Measurements on RbF (Fm-3m) find an optical gap of 9.5 eV (lowest absorption peak). Calculations on RbF [F-43m] with HSE06@PBE yield a calculated band gap of 6.7 eV.
With DFT (LDA), we obtain for Pb2GeSiO8 [Cmm2] (remark: doubtful: it includes the strain energy of another functional's geometry) an energy of formation of -1.7 eV/atom.
With GLLB-SC, we obtain for WSeTe [P-6m2] (+3% biaxial strain in the (0001) plane, other dimensions held) a mean electron mass of 0.42 m_e.
Calculations on Al2TeSe [P-6m2] with rev-vdW-DF2 yield a mean electron mass of 0.56 m_e.
Calculations on CdZnS2 [P3m1] (+2% biaxial strain in the (0001) plane) with Stillinger-Weber (force field) yield a volume of 23 Å³/atom.
Calculations on double perovskite ReSr2LiO6 [Fm-3m] with DFT-PBEsol yield a calculated smallest direct gap of 1.864 eV.
Calculations on SnNiCe [P63/mmc] with DFT-r2SCAN yield a lattice constant a of 4.450 Å, a lattice constant c of 7.696 Å, a density of 7.991 g/cm³, a mean distance to the nearest neighbour of 2.782 Å, a shortest distance from Sn to its first shell of neighbours of 2.569 Å and a longest distance from Sn to its first shell of neighbours of 2.569 Å.
With GFN1-xTB (tight binding), we obtain for Ga3AlN4 [Pm] a volume of 13 Å³/atom.
With DFT-r2SCAN, we obtain for Fe3O4 [F-43m] a calculated band gap of 0.0 eV.
Calculations on Pb2ScSbO6 [P4/mmm] (uniaxial [110] strain of -2%) with optB88-vdW yield a calculated smallest direct gap of 2.147 eV.
With PET-OMAD-S (machine-learned potential), we obtain for AlGa3P4 [Amm2] ((001)-plane biaxial strain: -1%) a volume of 20 Å³/atom.
With MACE-MPA-0 (machine-learned potential), we obtain for CaPbTi2O6 [P4/mmm] a volume of 12 Å³/atom.
With DFT-PBEsol, we obtain for Ga2NiLi [Fm-3m] an energy of formation of -0.4 eV/atom.
With PET-OMat-S (machine-learned potential), we obtain for Mo2WHfN4 [P2/m] (remark: without LO-TO splitting) a top optical phonon of 572 cm-1.
With DFT-PBEsol, we obtain for w-BN (+3% biaxial (0001) strain at constant perpendicular cell length) an energy relative to the unstrained cell of 33.24 meV/atom and a mean in-plane stress, positive in tension of 28.35 GPa.
Calculations on SnSi2N4 [Imma] with DFT-PBEsol yield a volume of 10 Å³/atom.